First-principles data

LuNiZn4 (F-43m), on the lattice of LuRuZn4 by HISS -> calculated band gap 0.00 eV
OsCdBr6 (R-3, rhombohedral) by mBEEF (remark: doubtful: it includes the strain energy of another functional's geometry) -> formation energy -0.38 eV per atom
Hf3SSe3Te2 (Cm, monoclinic) by r2SCAN+rVV10 -> density of states within about 0.2 eV of the Fermi level 0.069 states/eV per atom
RhIr3Nd2Ge4 (P-4m2, tetragonal), under 5 GPa by rSCAN (remark: 4f levels left out) -> calculated band gap 0.00 eV
In2Ge2O5 (P-3m1, trigonal) by rev-vdW-DF2 -> mean electron effective mass 0.18 electron masses
Ti4PbZnN2 (P-6m2, hexagonal), -0.8% (0001) biaxial strain by r2SCAN-L -> density of states within about 0.2 eV of the Fermi level 0.588 states/eV per atom
zinc blende CdTe (F-43m, cubic) by Stillinger-Weber (force field) -> bulk modulus 43 GPa [experiment: bulk modulus 42 GPa (zincblende, powder, high-pressure XRD)]
HfBe2 (P6/mmm, hexagonal), +0.75% strain applied along the [11-20] axis by DFT-HSE06 -> density of states within about 0.2 eV of the Fermi level 0.385 states/eV per atom, mean Fermi velocity 7.024 10⁵ m/s, energy relative to the unstrained cell 0.598 meV/atom, uniaxial stress, positive in tension 1.855 GPa
Sr5N2Se2 (C2/m, monoclinic), -3% (001) biaxial strain by DFT-PBEsol -> hole mass (harmonic mean over directions) 1.589 m_e, energy relative to the unstrained cell 14.73 meV/atom, mean in-plane stress, positive in tension -3.055 GPa
InSbSnTe4, atomically thin sheet by vdW-DF (remark: doubtful) -> electron affinity 4.32 eV
Al2PSb (Ama2, orthorhombic) by DFT-HSE06 -> energy relative to the I-42d order 27.65 meV/atom
Sc3In2N5 (Immm), +3% biaxial strain in the (100) plane, other dimensions held by DFT-r2SCAN -> mean distance to the nearest neighbour 2.289 Å, shortest distance from Sc to its first shell of neighbours 2.243 Å, longest distance from Sc to its first shell of neighbours 2.361 Å
MoSiO2 (P3m1), at 4 GPa by optB88-vdW -> density of states within about 0.2 eV of the Fermi level 0.303 states/eV per atom, mean Fermi velocity 5.756 10⁵ m/s
In2Al3PAs4 (Imm2) by DFT-r2SCAN -> formation energy -0.53 eV per atom
Ca2N2Br (C2/c) by DFT-r2SCAN -> volume 18.1 Å³ per atom
AlZr2O (P63/mmc, hexagonal) by DFT-r2SCAN -> density of states within about 0.2 eV of the Fermi level 0.568 states/eV per atom, shear modulus (Hill average) 86.82 GPa, Young's modulus (Hill average) 218.1 GPa, elastic constant C11 252.4 GPa, elastic constant C12 73.67 GPa, elastic constant C13 113.9 GPa
Ti6AlInN2 (P4/mmm) by DFT-r2SCAN -> reflectance at 589 nm 52.77 %, refractive index at 589 nm 4.321, extinction coefficient at 589 nm 2.878, refractive index at 193 nm 1.500, extinction coefficient at 193 nm 2.465
SrCaLa2CoTe2O12 (R3) by MACE-MPA-0 (machine-learned potential) -> volume 13.2 Å³ per atom
D03 Mn3Si, +1% [111] uniaxial strain, lateral dimensions fixed by DFT-PBEsol (remark: doubtful) -> net magnetic moment 0.26 μB per atom
POCl3 (Pmn21, orthorhombic), under 4.5 GPa by GW (G₀W₀@HSE06) -> calculated band gap 8.27 eV
Al2Cu3Ni2Nb (P3m1, trigonal) by MS-B86bl -> density of states within about 0.2 eV of the Fermi level 0.498 states/eV per atom
GaNi4Pt4 (I4/mmm, tetragonal) by DFT-PBEsol (remark: without LO-TO splitting) -> highest zone-center phonon frequency 253 cm⁻¹
YLuH2O2S2 (Pm), -1.2% biaxial strain in the (001) plane by PET-OMAD-S (machine-learned potential) -> energy relative to the unstrained cell 1.740 meV/atom, mean in-plane stress, positive in tension -1.575 GPa
Pt4Pd5 (C2/m, monoclinic) by PET-OMAD-S (machine-learned potential) -> bulk modulus 235 GPa